HSE06+D3 predicts that tetradymite (Bi₁₄Te₁₃S₈) has a volume of 29.6 Å³ per atom.
r²SCAN+D4 predicts that Sc₃C₂ (space group R3̄m) has a volume of 16.6 Å³ per atom.
HSE06+D3 gives TaCuS₃ (space group Pnma) a volume of 18.7 Å³ per atom. Experimentally, TaCuS3 (Pnma) has a volume of 19.80 Å³/atom (diffraction).
HSE06+D3 predicts that TaKB₂O₆ (space group Pmn2₁) has a volume of 13.2 Å³ per atom.
DFT (r2SCAN) predicts that orthorhombic yttrium molybdate (space group Pbcn) has a volume of 20.9 Å³ per atom. In experiments on Y2Mo3O12 (P-421m), the volume is 16.54 Å³/atom (293 K, diffraction).
DFT (r2SCAN) gives Th₂CeB₆C₃ (space group R3̄m) a volume of 12.4 Å³ per atom.
DFT (r2SCAN) predicts that Al₆RhFe₅ (space group P2/m) has a volume of 12.6 Å³ per atom.
DFT (r2SCAN) gives TaYC₂ (space group R3̄m) a volume of 13.2 Å³ per atom.
DFT (r2SCAN) predicts that Mg₂TeO₅ (space group Cmcm) has a volume of 12.1 Å³ per atom.
DFT-PBEsol predicts that Bi₁₆Au₁₂La₁₁Sb (space group P4̄) has a volume of 26.9 Å³ per atom.
DFT (r2SCAN) gives La5Ru19P12 (space group P-62m) a volume of 15.4 Å³ per atom.
r²SCAN+D4 gives Te₂Se (space group P6₃mc) a volume of 30.7 Å³ per atom.
rev-vdW-DF2 predicts that rhombohedral antimony tritelluride has a volume of 32.8 Å³ per atom. In experiments on it, the volume is 31.24 Å³/atom (diffraction).
DFT (r2SCAN) gives Ni3Ir (space group Pnma) a volume of 11.7 Å³ per atom.
r²SCANh predicts that HfGe₇Si₁₆S₄₈ (space group C2) has a volume of 23.0 Å³ per atom.
DFT (r2SCAN) predicts that Zr5Pb3Te (space group P63/mcm) has a volume of 23.3 Å³ per atom.
hybrid DFT (HSE06) predicts that perovskite RuYO₃ has a volume of 11.4 Å³ per atom.
hybrid DFT (HSE06) predicts that Al₃Ga₂₈SbO₄₈ (space group P1) has a volume of 10.6 Å³ per atom.
DFT (r2SCAN) predicts that Al₃Co₄Fe (space group P4/mmm) has a volume of 11.4 Å³ per atom.
DFT (r2SCAN) gives Mg2Mo3O8 (space group P63mc) a volume of 10.9 Å³ per atom. Experiment gives Mg2Mo3O8 (P63mc) a volume of 10.93 Å³/atom (293 K, diffraction).
DFT (r2SCAN) predicts that Ca₂₇CrO₅₃ (space group I4mm) has a volume of 12.6 Å³ per atom.
DFT (r2SCAN) gives GaCdAgTe₃ (space group C222₁) a volume of 32.1 Å³ per atom.
DFT (r2SCAN) predicts that ZnCa₂Ba (space group P4mm) has a volume of 38.1 Å³ per atom.
DFT (r2SCAN) predicts that Ir₂NiLa₂ (space group Cmce) has a volume of 20.9 Å³ per atom.
B3LYP predicts that Mg₃₁CaGe₁₆ (space group I4̄3m) has a volume of 22.3 Å³ per atom.
DFT (r2SCAN) gives Fe₄Mn₈Y (space group Cm) a volume of 14.3 Å³ per atom.
r²SCAN+rVV10 predicts that SnAuZnCuSe₄ (space group I4̄) has a volume of 24.1 Å³ per atom.
DFT (r2SCAN) predicts that ScFe4P2 (space group P42/mnm) has a volume of 13.1 Å³ per atom.
DFT (r2SCAN) predicts that double perovskite MoNiBa₂O₆ has a volume of 13.0 Å³ per atom. Experiment gives it a volume of 13.03 Å³/atom (diffraction).
r²SCAN+rVV10 predicts that Pb₅Ca₆ (space group Immm) has a volume of 31.4 Å³ per atom.
DFT (r2SCAN) gives Mo2SbS2 (space group P21/m) a volume of 19.2 Å³ per atom. Measurements on Mo2SbS2 (P21/m) find a volume of 18.68 Å³/atom (diffraction).
DFT (r2SCAN) predicts that K4BaNb5O15 (space group P4/mmm) has a volume of 13.0 Å³ per atom.